Simulation summary

| Formula | Space group | Case | lab value | Functional | Remark | Result |
|---|---|---|---|---|---|---|
| ScCu2 | I4/mmm | - | - | PBE | - | DOS near E_F (about ±0.2 eV) 0.391 states/eV per atom; Fermi-surface average of v_F 4.986 10⁵ m/s |
| GeSi2O6 | C2 | +1.6% biaxial strain in the (001) plane | - | PBE | doubtful | harmonic average of the effective mass of holes over crystal directions 3.594 m_e |
| L10 TiGa | P4/mmm | +2.4% uniaxial strain along [001] | - | PBE | - | DOS near E_F (about ±0.2 eV) 0.731 states/eV per atom; Fermi-surface average of v_F 4.123 10⁵ m/s; strain energy 3.270 meV per atom; stress along the uniaxial loading direction (positive for tension) 3.082 GPa |
| V3Al | Pm-3n | spins ferromagnetic | - | PBEsol | - | magnetic moment per atom 0.11 μ_B/atom |
| CaTiO3 (calcium titanate) | R3m | - | - | MACE-MPA-0 (machine-learned potential) | - | lowest optical-branch frequency at the BZ center (negative for an imaginary mode) 31.00 1/cm |
| ZrTi2 | P6/mmm | +0.5% biaxial strain in the (0001) plane | - | PBEsol | - | out-of-plane strain ε_⊥ for the (0001) orientation -0.320 % |
| GaAl5N6 | P31m | - | - | PBEsol+D3 | doubtful: it includes the strain energy of another functional's geometry | enthalpy of formation -1.55 eV/atom |
| InGaN2 | R3m | +1% uniaxial strain along [0001] | In0.5Ga0.5N (alloy, wurtzite, P63mc): band gap = 1.75 eV (film, 295 K, optical absorption) | PBEsol | doubtful: the gap is so narrow that the bands may be crossed or inverted | calculated energy gap 0.13 eV |
| Hg6S3Se2Te | P3m1 | - | - | PET-MAD-S 1.6 (machine-learned potential) | - | lowest optical-branch frequency at the BZ center (negative for an imaginary mode) 15.20 1/cm |
| rock-salt MgS | Fm-3m | at 5 GPa | - | r²SCAN0 | - | calculated E_g^dir 6.535 eV |
| α-quartz silica | - | - | C44 = 58.26 GPa (α-quartz), Poisson's ratio = 0.077 (α, isotropic aggregate average), longitudinal speed of sound = 6000 m/s (quartz, average over directions), transverse speed of sound = 3850 m/s (quartz, single crystal, 0° Y-cut thickness shear, constant field), Debye temperature = 602 K (hexagonal, from elastic constants, from elastic data) | rigid-ion Morse (force field) | - | elastic stiffness c44 49.42 GPa; isotropic Poisson ratio (VRH) 0.105; isotropic aggregate V_P 5.933 km/s; speed of sound (shear waves, polycrystal) 3.940 km/s; Debye temperature from elastic constants 550.2 K |
| Co4HfZrSi4 | C2/m | - | - | rSCAN | doubtful: it includes the strain energy of another functional's geometry | enthalpy of formation -0.75 eV/atom |